First-principles data

1. Sb2SeTe2 (R3m): PBE+D4 average volume per atom 30 A^3/atom [observed: Sb2SeTe2 (R-3m): volume 30.32 Å³/atom (302 K, diffraction)]
2. Ag2Sn2C3 (R3m): DFT (PBEsol) average volume per atom 15 A^3/atom
3. trigonal Sn4Ge9Pb3 (P3m1, No. 156): r2SCAN meta-GGA average volume per atom 29 A^3/atom
4. hexagonal TiMoN2 (P-6m2, No. 187), at 4 GPa: DFT (PBEsol) average volume per atom 9 A^3/atom
5. HfTiZr2O8 (I-42m), +1% biaxial strain in the (100) plane: PET-OMAD-S+D3(BJ) (machine-learned potential) average volume per atom 11 A^3/atom
6. trigonal WReSe3Te (P3m1, No. 156): PBE+D3(BJ) average volume per atom 21 A^3/atom
7. KRbAu2O4 (Amm2): PET-MAD-S 1.6+D3(BJ) (machine-learned potential) average volume per atom 20 A^3/atom
8. Ni4SiGe3 (Pm), +1% biaxial strain in the (100) plane: PET-OMat-S (machine-learned potential) average volume per atom 13 A^3/atom
9. trigonal MgZn3O4 (P3m1, No. 156), ε_[0001] = -3%, uniaxial: DFT (PBE) average volume per atom 12 A^3/atom
10. ZnTe (F-43m): r2SCAN meta-GGA average volume per atom 29 A^3/atom [observed: volume 28.22 Å³/atom (diffraction)]
11. orthorhombic W3MoS6Se2 (Imm2, No. 44), (010)-plane biaxial strain: -2%: PBE+D3(BJ) average volume per atom 17 A^3/atom
12. tetragonal Zn2TeS (P4/mmm, No. 123): DFT-LDA average volume per atom 19 A^3/atom
13. GaAl5N4As2 (P3m1): PET-OMAD-S (machine-learned potential) average volume per atom 14 A^3/atom
14. monoclinic W4GeSi7 (Pm, No. 6), (001)-plane biaxial strain: +1.6%: MACE-MPA-0 (machine-learned potential) average volume per atom 14 A^3/atom
15. tetragonal HZO (HfZrO4) (P-4m2, No. 115): DFT (PBEsol) average volume per atom 11 A^3/atom
16. orthorhombic IrPdNiSi6 (Imm2, No. 44): DFT (PBEsol) average volume per atom 15 A^3/atom